Calculated properties

2H-MoTe2 (P63/mmc) | TASK | calculated band gap 1.09 eV [lab value: band gap = 1.0 eV (2H)]
TiMo4Ge3 (I4/mmm) | HSE06 | calculated band gap 0.00 eV
CuAu5In2 (Pmm2), ε_biax = -2% in the (010) plane | PBEsol | calculated band gap 0.00 eV
CrPt2Cd (P4/mmm) | LDA | calculated band gap 0.00 eV
Sr2CdSeO6 (Fm-3m) | HSE06 | calculated band gap 2.27 eV
C18H12N4 (P-1), P = 1.5 GPa | rVV10 | calculated band gap 1.28 eV
In4GaP2Sb3 (C2) | r2SCAN | calculated band gap 0.00 eV
ZrS2 (R-3m) | HSE06+D3(BJ) | calculated band gap 1.62 eV [lab value: ZrS2 (P-3m1): band gap = 1.78 eV (single crystal, optical absorption)]